Task: estimate the r²SCAN+D3(BJ) result for W2Mo2S2Te5Se (space group Cm) (+1.5% biaxial strain in the (001) plane).
Answer: electron effective mass 0.62 m_e

Q: What does SevenNet-0 (machine-learned potential) give for Hf₃CoNi₂Si₃ (space group P3m1, No. 156) (+3% uniaxial strain along [0001])?
A: The volume is 16 Å³/atom.

Q: What does r2SCAN give for Hf₇AlC₂N₂ (space group Pmm2, No. 25) (+1.5% biaxial strain in the (001) plane)?
A: The volume is 16 Å³/atom.

Task: estimate the PET-MAD-S 1.6 (machine-learned potential) result for Hf6PtSn (space group P3).
Answer: shear modulus (Hill average) 53.11 GPa, Young's modulus (Hill average) 137.3 GPa, highest zone-centre vibration of the computed cell 198.0 cm⁻¹, energy relative to the Pm-3 order -11.08 meV/atom, Poisson's ratio (Hill average) 0.293 and longitudinal speed of sound in a polycrystal 3.600 km/s

Task: estimate the vdW-DF3-opt2 result for Rb2KCu3Bi2 (space group R-3m) (on the lattice of Rb2KCu3Sb2).
Answer: calculated band gap 1.1 eV

Task: estimate the r²SCAN+D3(BJ) result for C₄H₅NO₄Se (space group P-1, No. 2) (+1.6% uniaxial strain along [010]).
Answer: volume 10 Å³/atom

Q: What does vdW-DF2 give for Ba₃ScAlO₆ (space group Cmmm, No. 65)?
A: The electron effective mass is 0.96 m_e.

Task: estimate the SevenNet-l3i5 (machine-learned potential) result for K₄F₃Br (space group Pmmm, No. 47).
Answer: formation energy -2.5 eV/atom

Task: estimate the LDA result for Pb₅CdSn₂S₈ (space group Cm, No. 8) (on the lattice of Pb5CdSn2Se8).
Answer: calculated smallest direct gap 1.206 eV

Task: estimate the PET-OMat-S (machine-learned potential) result for InGaSb2 (space group P4/mmm) (+1% uniaxial strain along [110]).
Answer: volume 27 Å³/atom

Q: What does PET-OMat-S (machine-learned potential) give for Cr₃FeCo₄ (space group Fmm2, No. 42)?
A: The volume is 11 Å³/atom.

Q: What does revM11 give for C2H8MnN2O4Te2 (space group P21/c) (at 8 GPa)?
A: The largest spin moment on one atom is 4.593 μB.

Q: What does r2SCAN give for chalcopyrite zinc germanium diarsenide?
A: The volume is 23 Å³/atom.
As measured, ZnGeAs2 (I-42d) has a volume of 22.40 Å³/atom (diffraction).

Q: What does LDA give for Mn₂GeSn (space group P4/mmm, No. 123) (remark: not the ground state; doubtful: it relaxed to a cell whose proportions differ from the given one's by over 8%)?
A: The density of states within about 0.2 eV of the Fermi level is 1.020 states/eV per atom, the mean Fermi velocity is 2.468 10⁵ m/s, the spin polarisation near the Fermi level is -52.35 %, the shear modulus (Hill average) is 25.94 GPa, the Young's modulus (Hill average) is 73.76 GPa and the elastic constant C11 is 272.9 GPa.

Q: What does optPBE-vdW give for cobalt(II) metaphosphate (CoP₂O₆) (space group P-31m, No. 162) (remark: not the ground state)?
A: The magnetic moment is 0.3 μB/atom.

Q: What does PBEsol give for CsCN (space group R3m)?
A: The electron effective mass is 0.70 m_e.

Q: What does SCAN give for Co₂WGe₃ (space group P-4m2, No. 115)?
A: The density of states within about 0.2 eV of the Fermi level is 0.191 states/eV per atom.

Q: What does HSE06@PBE give for In₂Ga₂P₃As (space group Pm, No. 6) (+1.5% biaxial strain in the (001) plane, other dimensions held)?
A: The calculated smallest direct gap is 0.799 eV.

Task: estimate the HSE06 result for SrRuFeO₆ (space group P-31c, No. 163).
Answer: magnetic moment 0.7 μB/atom

Task: estimate the r2SCAN result for Nb2Co3 (space group I4/mmm) (remark: doubtful: a missing or small moment may come from starting with too little spin, or none).
Answer: density of states within about 0.2 eV of the Fermi level 0.851 states/eV per atom

Q: What does HSE06 give for Sc2Ni9Ga (space group P4/mmm) (+1.2% biaxial strain in the (001) plane) (remark: doubtful: the cell isn't fully relaxed)?
A: The calculated band gap is 0.0 eV.

Task: estimate the HSE12s+SOC result for BaLuP₂O₈ (space group P-3m1, No. 164) (at 8 GPa).
Answer: density of states within about 0.4 eV of the Fermi level 0.587 states/eV per atom

Q: What does SevenNet-l3i5 (machine-learned potential) give for Ba2Pt (space group R-3m)?
A: The formation energy is -0.7 eV/atom.

Task: estimate the AK13 result for InWN₃ (space group Pmc2₁, No. 26) (+1% biaxial strain in the (001) plane).
Answer: onset of strong absorption (10 per μm) 2.253 eV, reflectance at 589 nm 35.38 %, refractive index at 589 nm 3.901, extinction coefficient at 589 nm 0.358, refractive index at 193 nm 2.101 and extinction coefficient at 193 nm 1.676